DFT results

Formula, Space group, System, Theory, Remark, Work function φ [eV], experiment
BLa₂Pd₆(0001) surface, R3̄m, 20.5 Å slab, optPBE-vdW, -, 3.98, -
barium, -, "film with its surfaces parallel to the (0001) planes, roughly 14 Å in thickness, outermost Ba sites occupied by Eu", r2SCAN, -, 2.57, -
AuGeLaZn₂(100) surface, I4mm, 6.3 Å slab, HSE06, doubtful: the cell's symmetry or starting geometry may have kept it from a lower structure, 3.83, -
BaCoO₅Ta(110) surface, C2/c, 10.6 Å slab, PBEsol, -, 4.03, -
La₃PSe₂(010) surface, C2/m, 19.1 Å slab, HSE12s, -, 2.48, -
CoPTi(010) surface, Pnma, 3.5 Å slab, r2SCAN, -, 4.37, -
Ir₂P₂Y(100) surface, P4/nmm, 6.1 Å slab, r2SCAN, -, 4.20, -
zirconium(110) surface, Fm3̄m, 11.0 Å slab, PBEsol, -, 3.33, "Zr (P63/mmc): work function = 4.21 eV (polycrystal, thermionic)"
body-centered cubic vanadium(112̄0) surface, -, 10.7 Å slab, PBEsol, -, 4.88, V (Im-3m): work function = 4.3 eV
AlAu₆Pd₂, -, "film with its surfaces parallel to the (100) planes, roughly 14 angstroms thick, using the ordered phase's crystallographic axes", PBEsol, -, 5.09, -
Au₈Cu₂Mn, -, "film with its surfaces parallel to the (110) planes, roughly 8 angstroms thick, using the ordered phase's crystallographic axes", BEEF-vdW, -, 5.00, -
Sc3GeTe2, Fddd, "(001) surface, 12.0 Å film", LDA, -, 3.91, -
MnNb₄Ta₃(110) surface, P4/mmm, 4.5 Å slab, r2SCAN, "doubtful: the cells may be in different spin or electronic states, so their differences needn't come from the stated change", 4.48, -
TiNbO4, Pmma, "(100) surface, 5.8 Å film", N12, -, 4.11, -
ordered LaIn₀.₅Ga₀.₅(110) surface, P4/mmm, 8.0 Å slab, HISS+SOC, -, 3.47, -
TiV₅W₆(001) surface, Immm, 6.5 Å slab, HSE06, -, 5.05, -
BaSnCuSe3, -, "(001) film, about 9 Å thick (on the ordered crystal's own axes)", LDA, -, 5.00, -
TaWCN, P-6m2, "(11-20) surface, 5.8 Å film", optB88-vdW, -, 4.79, -
Cu₅Sb, -, "film with its surfaces parallel to the (010) planes, roughly 8 Å in thickness, outermost Sb sites occupied by As", HSE06, doubtful, 4.41, -
scandium monoxide(112̄0) surface, R3̄m, 13.1 Å slab, r2SCAN, -, 2.67, -
Ag₅Sc₄Zr(110) surface, P4/mmm, 9.5 Å slab, PBEsol, -, 3.69, -
OTi₆(100) surface, Cmmm, 8.8 Å slab, BEEF-vdW, -, 4.30, -
MgZrIrIn, F-43m, "(110) surface, 6.9 Å film", HSE12s, "doubtful: the k-mesh, or the interpolation on it, may be too coarse", 3.85, -
Ni4CuAl3, P4/mmm, "(110) surface, 4.1 Å film", LDA, -, 4.75, -
Au₂GaZr, -, "film with its surfaces parallel to the (110) planes, roughly 9 Å in thickness, outermost Au sites occupied by Pd", r2SCAN, -, 3.93, -
CuMgNiY(110) surface, F4̄3m, 4.6 Å slab, HSE06, -, 2.75, -
ZrV2Ga4, I4/mmm, "(101) surface, 8.0 Å film", r2SCAN, -, 4.66, -
Ni2InSn2, -, "(100) film, about 9 Å thick ({100} on the underlying tetragonal axes)", v2-sregTM, -, 4.44, -
Al₄Cr(101) surface, I4/m, 12.1 Å slab, LDA, doubtful, 4.36, -
CaNiIn2, -, "(001) film, about 8 Å thick, with Cd for the outermost In", PBEsol, -, 3.95, -
NiRuY₂(110) surface, P4/mmm, 7.1 Å slab, HSE06, -, 3.58, -
Mn₂Ni₄Zn₃(110) surface, C2/m, 9.9 Å slab, r2SCAN, -, 4.23, -